Simulation summary

HfS3 (P21/m, #11), (001) in-plane biaxial strain of +4.5% by r2SCAN+rVV10 => volume 21.6 Å³/atom
PbSb2Te4 (I-4m2, #119) by PET-OMat-S (machine-learned potential) => volume 35.5 Å³/atom
In3GaP4 (Amm2), -1.5% biaxial strain in the (001) plane by DFT-PBEsol => volume 23.7 Å³/atom
Sr3MnVO7 (Amm2, #38) by PBE+U => volume 13.0 Å³/atom
wurtzite CdTe, -0.5% axial strain in the [1-100] direction by bond-order (force field) => volume 34.0 Å³/atom; vs experiment: unstrained CdTe (F-43m): volume = 34.01 Å³/atom (diffraction)
TiO2 (P6222) by GFN1-xTB (tight binding) => volume 17.0 Å³/atom; vs experiment: TiO2 (P42/mnm): volume = 10.41 Å³/atom (diffraction)
Y3ScCu4 (Im-3m, #229), (111) in-plane biaxial strain of +1% by DFT-PBE => volume 20.4 Å³/atom
TaW7 (C2/m, #12), (001) in-plane biaxial strain of -0.75% by DFT-PBEsol => volume 15.8 Å³/atom
hcp Ru, under an applied pressure of 8 GPa by DFT-PBEsol => volume 13.0 Å³/atom; vs experiment: Ru (P63/mmc) at ambient pressure: volume = 13.57 Å³/atom (diffraction)
HgSO4 (Pmn21, #31) by MACE-MPA-0 (machine-learned potential) => volume 13.8 Å³/atom; vs experiment: volume = 12.65 Å³/atom (diffraction)
antifluorite K2PtCl6 (Fm-3m) by DFT-PBE => volume 27.9 Å³/atom; vs experiment: volume = 25.78 Å³/atom (295 K, diffraction)
In4As3P (P-43m, #215) by PET-OMAD-S (machine-learned potential) => volume 27.5 Å³/atom
rock-salt NaCl by DFT (LDA) => volume 20.7 Å³/atom; vs experiment: volume = 21.99 Å³/atom (293 K, diffraction)
Cu3Ti4O12 (Im-3, #204) by SevenNet-l3i5 (machine-learned potential) => volume 10.6 Å³/atom
PbSnS2 (P21/m, #11) by DFT (LDA) => volume 23.6 Å³/atom
MgSn3O4 (P4mm) by PBE+D3(BJ) => volume 17.3 Å³/atom
Nb6PtAl (P-4m2) by DFT-PBEsol => volume 16.9 Å³/atom
AuPd4In3 (P-6m2, #187) by DFT (r2SCAN) => volume 18.7 Å³/atom
TaN (P63/mmc, #194) by DFT (r2SCAN) => volume 10.8 Å³/atom; vs experiment: volume = 9.89 Å³/atom (diffraction)
Li2Zn2NP (R3m, #160) by DFT-PBEsol => volume 12.4 Å³/atom
WSeS (P-6m2, #187), -1.5% axial strain in the [11-20] direction by GFN1-xTB (tight binding) => volume 17.7 Å³/atom
AgAl5 (C2/m, #12) by EAM (force field) => volume 16.6 Å³/atom
zinc-blende SiGe (F-43m) by rSCAN => volume 21.4 Å³/atom
CaPbCuO3 (Imm2, #44), under an applied pressure of 2.5 GPa by DFT-PBE => volume 14.2 Å³/atom